## titanium orthosilicate (TiSiO$_{4}$) [#65], Ag$_{\mathrm{Si}}$, on 1 of 4 sublattice sites
TPSS results
calculated widest gap near the Fermi level: 0.829 eV
calculated gap between filled and empty levels: 0.000 eV

## TlAg [#221]
r2SCAN+D3(BJ) results
remark: doubtful
density of states within about 0.4 eV of the Fermi level: 0.333 states/eV per atom
energy of mixing from Tl and Ag in the Im-3m structure: 130.4 meV/atom

## BC8 silicon, (110) face, 7.1 Å film with H-terminated surfaces
LDA results
ionization potential: 4.83 eV

## CaPd2As2 [I4/mmm], (100) surface, 8.6 Å film
LDA results
remark: doubtful
density of states within about 0.2 eV of the Fermi level: 0.462 states/eV per atom

## Ta2O5 [Pbam]
PBE results
lattice constant a: 5.783 Å
lattice constant b: 12.04 Å
lattice constant c: 3.613 Å
density: 5.832 g/cm³
mean distance to the nearest neighbour: 1.869 Å
mean distance from Ta to its 5 nearest neighbours: 1.937 Å
expt.: Ta2O5 (phase not stated): density = 8.2 g/cm³ (given as specific gravity)

## Se3S5 [Cm]
PBE+D3(BJ) results
calculated band gap: 0.00 eV

## orthorhombic stannous fluoride
PET-MAD-S 1.6 (machine-learned potential) results
volume: 18.0 Å³/atom
expt.: volume = 18.11 Å³/atom (diffraction)

## inverse spinel cadmium stannate [#74], N$_{\mathrm{O}}$ (next to 3 Cd and 1 Sn), on 1 of 16 sublattice sites
PBE results
remark: doubtful: the moment doesn't fit the electron count, so bands are partly filled on this k-mesh
net spin moment of the cell: 1.111 μB
largest spin moment on one atom: 0.532 μB

## europium hexaboride (EuB$_{6}$) [#221], (110) face, 14.6 Å thick film
PET-OMat-S (machine-learned potential) results
surface energy: 2.64 J/m2

## Li$_{5}$AgCl$_{6}$ [#164], Se$_{\mathrm{Cl}}$ (site 2 of 3), on 1 of 24 sublattice sites
PBEsol results
net spin moment of the cell: 0.994 μB
largest spin moment on one atom: 0.415 μB

## GeIn$_{2}$Te$_{4}$, V$_{\mathrm{In}}^{0}$ in a sheet, 28-atom supercell, referenced to the pure elements
PBEsol results
formation energy: 2.03 eV

## Cu [Fm-3m], (111) surface, 22.6 Å film
BLYP results
work function: 4.53 eV
expt.: work function = 4.76 eV ((111) face, photoelectric)

## ilmenite NiTiO3 [R-3]
PBEsol results
remark: not the ground state
largest spin moment on one atom: 1.478 μB
expt.: ordered moment = 2.2 μB (trigonal, for Ni, 4.2 K)

## LaYC$_{2}$I$_{2}$ [#8]
WC results
density of states within about 0.2 eV of the Fermi level: 0.292 states/eV per atom

## ordered Sn$_{0.75}$Ge$_{0.25}$S, 2D form
revPBE results
remark: doubtful
electron affinity: 3.16 eV

## Fe3Ni [Cmmm], (010) surface, 7.8 Å film
PBEsol results
mean distance to the nearest neighbour: 2.409 Å
distance between the film's outermost nuclei: 5.907 Å
shortest distance between two atoms: 2.380 Å